Measurements on HfSiO4 (I41/amd) find a formation enthalpy of -2050 kJ/mol (powder, 298 K, drop solution calorimetry). Calculations on HfSiO₄ (R3̄m) with DFT-PBEsol yield an E_f of -2.62 eV per atom.
With DFT (LDA), we obtain for Fe₂Co₃Ni₃ (P4̄m2) (-0.5% equibiaxial strain in (001)) an atomic volume of 10.2 A^3/atom.
With DFT-PBE, we obtain for a two-dimensional crystal of InCl a hole conductivity effective mass (directional harmonic mean) of 0.684 mₑ and a mean in-plane stiffness (2D Young's modulus) of 11.08 N/m.
Calculations on TaNbC2 (P-6m2) with MACE-MPA-0 (machine-learned potential) yield an atomic volume of 11.7 A^3/atom.
With DFT-PBE, we obtain for TiSiC2 (P3m1) an atomic volume of 11.8 A^3/atom.
With AM05, we obtain for TiTaAl6 (Cmmm) a density of states within about 0.2 eV of the Fermi energy of 0.290 states/eV per atom.
With DFT-r2SCAN, we obtain for ThOs₂B₂ (Fddd) (+1% equibiaxial strain in (010)) a longest B–X distance (X = first-shell neighbor) of 2.169 Å and a lattice strain perpendicular to the (010) planes of -0.741 %.
Calculations on Cd₅ZnS₆ (R3) (under biaxial strain of -3% in the (0001) plane, other dimensions fixed) with GLLB-SC yield a calculated band gap of 2.66 eV.
With MACE-MPA-0 (machine-learned potential), we obtain for LaYO₃ (P3m1) (+0.75% equibiaxial strain in (101̄0)) an atomic volume of 15.3 A^3/atom.
With DFT-PBE, we obtain for SnSi₂O₆ (C222) an atomic volume of 16.5 A^3/atom.
With DFT-PBE, we obtain for a two-dimensional crystal of In₄TeS₃ (in-plane strain: +3%, biaxial) a mean nearest-neighbour distance of 2.621 Å, a thickness d from the bottommost to the topmost atom of 3.396 Å, a shortest center-to-vertex distance in the S coordination polyhedron of 2.565 Å and a longest S–X distance (X = first-shell neighbor) of 2.607 Å.
With PET-OMat-S+D3(BJ) (machine-learned potential), we obtain for In₃P₂As (Cm) (-2% equibiaxial strain in (001)) a strain energy of 7.678 meV/atom and a mean in-plane normal stress in the tension-positive convention of -2.368 GPa.
With DFT-PBEsol, we obtain for WReS₂Te₂ (P6̄m2) a density of states within about 0.2 eV of the Fermi energy of 0.381 states/eV per atom.
With DFT-PBEsol, we obtain for MgZn₄O₅ (P6₃mc) a hole conductivity effective mass (directional harmonic mean) of 0.834 mₑ and a ΔE relative to the P3m1 ordered structure (20% unlike pairs) of 0.163 meV/atom.
Calculations on Cs₂SnPbCl₆ (P4/mmm) (+2% equibiaxial strain in (001)) with GW (G0W0@PBE) yield a calculated minimum vertical band gap of 2.142 eV.
With GFN1-xTB (tight binding), we obtain for SiGe (P6₃/mmc) a density of states within about 0.2 eV of the Fermi energy of 0.496 states/eV per atom, a mean carrier speed at the Fermi energy of 6.301 10⁵ m/s and a relative total energy (I4̄m2 phase taken as zero) of 377.6 meV/atom.
Calculations on LiScN2O7 (C2) with DFT-PBE yield an average of the 4 shortest interatomic distances from the N site of 1.427 Å.
With optB88-vdW, we obtain for InBN₂ (Pmm2) (remark: doubtful) a hole conductivity effective mass (directional harmonic mean) of 0.500 mₑ.
Calculations on Ba₂TiMoS₆ (P3̄m1) with MACE-MPA-0 (machine-learned potential) yield an atomic volume of 23.2 A^3/atom.
With DFT-PBE, we obtain for Hf₅SiN₈ (F4̄3m) an electron band mass of 1.25 mₑ.
With PET-MAD-S 1.6+D3(BJ) (machine-learned potential), we obtain for Cd₃HgZn₂Se₆ (P3m1) a stiffness matrix element C44 of 14.71 GPa, a polycrystalline Poisson's ratio ν (Hill average) of 0.352, a longitudinal sound speed in the polycrystalline material of 3.571 km/s, a shear sound speed (polycrystalline) of 1.705 km/s and a Debye temperature from elastic constants of 191.7 K.
Calculations on PtSn₄ (Ccce) (+1% equibiaxial strain in (001)) with DFT-r2SCAN (remark: doubtful) yield a strain energy of 1.846 meV/atom.
With DFT-PBE, we obtain for YRu₂Si₂ (I4/mmm) an atomic volume of 16.8 A^3/atom.
Calculations on ZrNbSi₂ (P2₁/m) with DFT-PBE yield a density of states within about 0.2 eV of the Fermi energy of 0.465 states/eV per atom.